Simulation summary

hexagonal CmCl3 in P6_3/m
functional: DFT (r2SCAN)
maximum local spin moment: 6.778 Bohr magnetons

monoclinic AgCdInSe3 in Cm, (010) surface plane, 4.3-Å-thick slab
functional: DFT (r2SCAN)
surface formation energy: 0.29 J/m^2

RbGaF3 in P-1
functional: HSEsol
calculated lowest direct band-gap energy E_dir: 6.508 eV

tetragonal CaSn2S3 in I4/mmm, (110) surface plane, 11.4-Å-thick slab
functional: HSEsol
calculated lowest direct band-gap energy E_dir: 2.014 eV

delafossite PdCoO2
functional: DFT-PBEsol
density of states N(E) averaged over approximately E_F ± 0.4 eV: 0.320 states/eV per atom

rhombohedral CaAu2Al in R-3m, (11-20) surface plane, 8.9-Å-thick slab
functional: DFT-PBEsol
surface formation energy: 1.08 J/m^2

ilmenite-type MgGeO3 in R-3, Pt substituting for Mg, 1 in 8
functional: TASK
total magnetization of the cell: 2 Bohr magnetons
maximum local spin moment: 1.427 Bohr magnetons
median of the optical transition energies: 12.71 eV

monoclinic TaNbCr2Mo8 in C2/m
functional: DFT-PBEsol
average nearest-neighbor distance around Nb (CN = 8): 2.690 Å
average nearest-neighbor distance around Ta (CN = 8): 2.696 Å

trigonal Mo7CrN8 in P3m1
functional: AM05
density of states N(E) averaged over approximately E_F ± 0.4 eV: 0.423 states/eV per atom

BaAg4As2 in P42/mnm
functional: DFT-PBEsol
density of states N(E) averaged over approximately E_F ± 0.4 eV: 0.260 states/eV per atom

MgZnSe2 in Pmn21, (100) surface, 10.2 Å film
functional: HLE17
E_vac − E_CBM: 4.23 eV

cubic AlB3N4 in P-43m, neutral missing Al atom (v(Al)), 64-atom simulation cell, with respect to the elemental phases
functional: hybrid DFT (HSE06)
remark: doubtful: it includes the strain energy of another functional's geometry
defect formation energy: 6.99 eV

K2Hf2Br5Cl in Amm2
functional: DFT (r2SCAN)
atomic volume: 29.6 Å³/atom

rhombohedral Sc2Te3 in R-3, (10-10) surface plane, 8.1-Å-thick slab
functional: HISS
IP: 5.66 eV

Hf2Zr16Zn3N3 in P1, close pair
functional: MACE-MPA-0 (machine-learned potential)
pair interaction energy (negative = attractive): -0.042 eV

tetragonal ordered Mg0.25Cd0.75Po in I-42m, Ag incorporated on the Mg sublattice (Ag(Mg)), 1 of 4 replaced
functional: DFT-PBEsol
remark: doubtful
total magnetization of the cell: 0.418 Bohr magnetons
maximum local spin moment: 0.035 Bohr magnetons

YCoSn in Pnma, (100) surface, 14.4 Å film
functional: DFT (r2SCAN)
surface formation energy: 1.46 J/m^2

tetragonal Ti4Ru2NiAl9 in P4mm, neutral missing Ru atom (v(Ru)) (site 1 of 2), 32 atoms/cell
functional: HLE17
density of states N(E) averaged over approximately E_F ± 0.4 eV: 0.746 states/eV per atom

monoclinic Mg2Pd4Sn3 in C2/m, (110) surface plane, 7.8-Å-thick slab
functional: HSE12
work function φ: 3.91 eV

orthorhombic Ca2Ga2O5 in Ima2, Cd incorporated on the Ga sublattice (Cd(Ga)) (4-fold site), 25% Cd doping
functional: mTASK
remark: doubtful: the moment doesn't fit the electron count, so bands are partly filled on this k-mesh
total magnetization of the cell: 0.631 Bohr magnetons
maximum local spin moment: 0.171 Bohr magnetons

RuCo2Al in Fm-3m, (110) surface, 8.2 Å film
functional: DFT (r2SCAN)
density of states N(E) averaged over approximately E_F ± 0.2 eV: 0.570 states/eV per atom
spin polarisation near the Fermi level: -23.96 %
maximum local spin moment: 1.827 Bohr magnetons

monoclinic FeNb2O6 in C2/m
functional: MACE-MPA-0 (machine-learned potential)
atomic volume: 13.2 Å³/atom
experiment: FeNb2O6 (Pbcn): volume = 11.47 Å³/atom (diffraction)

hexagonal Ti2CoGa3 in P6_3/mmc, (10-10) surface plane, 13.0-Å-thick slab
functional: DFT (r2SCAN)
density of states N(E) averaged over approximately E_F ± 0.2 eV: 0.519 states/eV per atom
spin polarisation near the Fermi level: 6.48 %
maximum local spin moment: 1.083 Bohr magnetons

trigonal LuCuZnAs2 in P3m1
functional: DFT-PBEsol
ΔH_f: -0.61 eV atom⁻¹